Compound; Space group; System; Theory; Remark; Result; lab value
scandium monoselenide; -; thin (110)-oriented layer, thickness ≈ 12 Å, P substituted for the outermost Se; DFT (PBEsol); -; work function 3.6 eV; -
WMoO6; P4mm; neutral O vacancy (next to 1 W), 32-atom cell; PBEsol0; doubtful: the moment doesn't fit the electron count, so bands are partly filled on this k-mesh; "computed largest spacing between adjacent energy levels near the Fermi level 0.879 eV; computed energy separation between the highest filled and lowest empty states 0.000 eV; M_tot per cell 1.5 μB; largest on-site spin moment 0.109 μB"; -
SO6I2; C2/c; sheet, 2 layers; PBE+D3(BJ); -; conduction-band effective mass 0.43 m_0; -
WS2; -; neutral W vacancy in a sheet, 36-atom cell; DFT (PBEsol); -; "computed largest spacing between adjacent energy levels near the Fermi level 0.872 eV; computed energy separation between the highest filled and lowest empty states 0.203 eV"; -
MgP2TiS6; C2; 2D sheet, 2L; PBE+D3(BJ); not the ground state; work function 4.4 eV; -
rhombohedral gallium trifluoride(10-10); -; film thickness 7.2 Å; DFT (PBEsol); -; CBM depth below vacuum 6.0 eV; -
ZrSSe; P3m1; 2D sheet, 1-layer; SCAN; -; computed band gap Eg 1.0 eV; ZrSSe (P-3m1): band gap 1.46 eV (single crystal, n-type, approximate)
ordered Mg0.5Zn0.5Se; P3m1; -; DFT (PBEsol); -; cell volume per atom 24 Å3/atom; -
TaSiC2; R3m; N_C (next to 3 Si and 1 Ta), site fraction 1/14; DFT (PBE); -; energy of substitution -1.0 eV; -
anatase-type zirconium oxide; I4_1/amd; -; HSE06@PBE; -; computed smallest valence-to-conduction band gap at the same k-point 6.062 eV; ZrO2 (monoclinic, P21/c): smallest direct gap 5.3 eV (electron energy loss spectroscopy)
Ga2AlBAs4(11-20); P3m1; film thickness 3.8 Å; r2SCAN meta-GGA; -; CBM depth below vacuum 3.9 eV; -
CoNiSi2(100); P2_1; film thickness 13.2 Å; DFT (PBE); doubtful: it includes the strain energy of another functional's geometry; surface formation energy 1.7 J/m^2; -